First-principles data

[DFT-r2SCAN] La3ZnGe3 (space group Imm2): formation energy from the elements = -0.85 eV atom⁻¹
[Boltzmann equation in PET-MAD, on a structure that the potential relaxed and DFT didn't] Pb2Ti3O8 (space group C2/m), temperature: 300: average phonon broadening relative to mode frequency at 300 K from the BTE with a machine-learning force field = 8.60 %
[r2SCAN+U] CaGaTi(PO4)3 (space group R3c): net magnetic moment μ = 0.00 μB/atom
[r2SCAN+U] LaMnInO5 (space group Pbam) (remark: the magnetic order is undecided): maximum local magnetic moment = 2.65 μ_B, magnetization = 0.34 T, ferromagnetic stabilization energy relative to the lowest competing magnetic order = 0.0 meV per magnetic atom
[vdW-DF3-opt2] Ba2Zn (space group I4/mmm): formation energy from the elements = -0.18 eV atom⁻¹
[DFT-r2SCAN] karelianite (V2O3), (10-14)-oriented surface: specific surface energy = 1.57 J/m^2
[r2SCAN+rVV10, with independent particles] FeTaSe3 (space group P21/m): imaginary part of the film's refractive index at 365 nm = 1.63, index of refraction of the film at 365 nm = 2.52
[DFT-r2SCAN] HfTiCN (space group R3m): formation energy from the elements = -1.50 eV atom⁻¹
[DFT-r2SCAN] beta-AgAlO2: average volume per atom = 12.7 Å³ per atom [measured: volume = 12.73 Å³/atom (diffraction)]
[DFT-HSE06] La2PtO4 (space group Cmce): HSE06 birefringence at 193 nm = 0.126, n(193 nm, HSE06) = 2.58
[DFT-r2SCAN] Mg4Pt2Cd (space group R-3m): bulk modulus = 85 GPa
[DFT-r2SCAN] Hf2Ni2Rh4B (space group I4/mmm): bulk modulus = 231 GPa